Computed values

| compound | symmetry | case | observed | functional | computed VBM–CBM gap [eV] |
|---|---|---|---|---|---|
| tetragonal Cs2AgCuCl6 | I4/mmm | - | - | HSEsol | 0.6 |
| Mg2ScO2(BO3) | Cm | - | - | HSE | 5.3 |
| tetragonal KMg2AlSe4 | I-42m | - | - | HSE | 3.0 |
| spinel cadmium aluminate | Fd-3m | - | - | r2SCANh | 4.3 |
| trigonal Bi2Th3O7Se2 | P-3m1 | - | - | r²SCAN | 1.6 |
| hexagonal TiNiAs | P-62m | treated as non-magnetic | - | r²SCAN | 0.0 |
| tetragonal PbCu2SiS4 | I-42m | - | PbCu2SiS4 (α, trigonal): band gap 1.69 eV | HSE | 1.8 |
| triclinic La3CI6 | P-1 | - | - | HSE | 1.1 |
| cubic CsAgCl2 | Pa-3 | - | CsAgCl2 (Cmcm): optical gap 4.38 eV (powder, indirect, microcrystals grown with NaCl additive (Na/Ag = 0.5), Tauc plot) | HSE | 4.9 |
| trigonal NaLuTe2 | P-3m1 | - | - | r2SCAN+rVV10 | 1.5 |
| cubic Mn4Pt3Sb4 | P-43m | - | - | GGA-PBE | 0.0 |
| CuAsCl | R-3m | - | - | HSE | 0.8 |
| monoclinic niobium tetrabromide (NbBr4) | C2/m | - | - | HSE | 1.8 |
| orthorhombic manganese silicon nitride (MnSiN2) | Pna21 | - | band gap 3.5 eV (powder, diffuse reflectance) | GGA-PBE | 1.5 |
| tetragonal EuTaW4B4 | P4/m | - | - | r²SCAN | 0.0 |
| tetragonal technetium tetrabromide (TcBr4) | I4/mmm | - | - | HSE | 0.0 |